With DFT-PBE, we obtain for Lu2Fe3Si (space group P6_3/mmc, #194) a density of 9.85 g cm⁻³, a decomposition energy (negative if stable) of -12 meV per atom, a cohesive energy E_c of 5.01 eV per atom and a N(E_F) of 0.46 per eV per atom.
With DFT-HSE06, we obtain for Cs2UO4 (space group I4/mmm) a calculated direct band gap of 3.89 eV and a density of 6.43 g cm⁻³. Measurements on Cs2UO4 (I4/mmm) find a density of 6.59 g/cm³ (ceramic, 298 K, theoretical density from X-ray lattice parameters, spark plasma sintered sample, powder XRD).
Calculations on W2MnB2 (space group P4/mbm, #127) with DFT-r2SCAN yield a V/N of 10.6 Å^3/atom. Measurements on it find a volume of 10.58 Å³/atom (diffraction).
With DFT-r2SCAN, we obtain for LaTiOsO6 (space group P2/c, #13) a formation energy of -2.65 eV per atom.
Calculations on NaMgSb (space group F-43m, #216) with DFT-r2SCAN yield a calculated E_g of 1.72 eV.
Calculations on dithallium trioxide (Tl2O3) (space group Fddd, #70) with DFT-r2SCAN yield a V/N of 15.9 Å^3/atom. Experimentally, Tl2O3 (Ia-3) has a volume of 14.65 Å³/atom (diffraction).
With r2SCAN+U+rVV10, we obtain for MnW2I8 (space group C2/m, #12) a V/N of 36.8 Å^3/atom.
With r2SCAN+rVV10, we obtain for TlAuSe2 (space group P2_1/c, #14) a density of 8.62 g cm⁻³, a decomposition energy (negative if stable) of 22 meV per atom and a cohesive energy E_c of 3.12 eV per atom.
With DFT-PBE, we obtain for LiEuAs (space group P-62m, #189) a site magnetic moment (max.) of 6.78 Bohr magnetons, a magnetisation μ_0M of 1.21 T, an unsigned degree of spin polarisation at E_F of 100 % and a ferromagnetic stabilization energy relative to the lowest competing magnetic order of 18 meV per magnetic atom.
Calculations on CaAuSb (space group P6_3/mmc, #194) with DFT-r2SCAN yield a V/N of 25.6 Å^3/atom. As measured, CaAuSb (P63/mmc) has a volume of 23.85 Å³/atom (diffraction).
Calculations on Cs3Cd2F7 (space group I4/mmm, #139) (gap: HSE06, wavelength: 589, thickness: 500) with an independent-particle absorption spectrum (r2SCAN+rVV10, shifted to HSE06's gap) yield a calculated optical absorption edge minus bandgap of 1.19 eV, a n at 589 nm of 1.57 and a birefringence at 589 nm of 0.003.
Calculations on AgMgGaF6 (space group Imma, #74) with DFT-r2SCAN yield a net magnetic moment μ of 0.00 μB/atom.
Calculations on Na3LiW2O8 (space group R-3m, #166) with DFT-HSE06 yield a V/N of 13.0 Å^3/atom.
Calculations on Ba2(BO3)(NO3) (space group Pmn2_1, #31) with DFT-r2SCAN yield a density of 4.22 g cm⁻³, a decomposition energy (negative if stable) of 48 meV per atom and a cohesive energy E_c of 5.36 eV per atom.
Calculations on Li2GeAs2 (space group C2/c, #15) with DFT-r2SCAN yield a calculated E_g of 0.00 eV.
Calculations on NaPbSbTe3 (space group Cc, #9) with DFT-HSE06 yield a calculated E_g of 0.69 eV.
Calculations on GdNiP (space group I4_1md, #109) with DFT-r2SCAN yield a V/N of 17.2 Å^3/atom.
With DFT-r2SCAN, we obtain for ScCuAl (space group Amm2) a formation energy of -0.45 eV per atom.
Calculations on AlNbCl8 (space group Pmmn) with r2SCAN+D4 yield a density of 2.41 g cm⁻³ and a decomposition energy (negative if stable) of 17 meV per atom.
With DFT-HSE06, we obtain for Bi2Sb2Te3Se3 (space group R3m, #160) a calculated E_g of 0.54 eV.
With DFT-PBE, we obtain for Fe3Co4RhB2 (space group P4/mbm, #127) a net magnetic moment μ of 1.36 μB/atom.
With r2SCAN+U, we obtain for FeThI5Cl (space group P1, #1) a density of 4.57 g cm⁻³ and a decomposition energy (negative if stable) of 71 meV per atom.
With r2SCAN+rVV10, we obtain for Mg3BrCl5 (space group P6_3cm, #185) a density of 2.65 g cm⁻³, a decomposition energy (negative if stable) of 4 meV per atom and a cohesive energy E_c of 3.64 eV per atom.
Calculations on rhombohedral caesium lead fluoride with DFT-HSE06 yield a calculated E_g of 4.79 eV.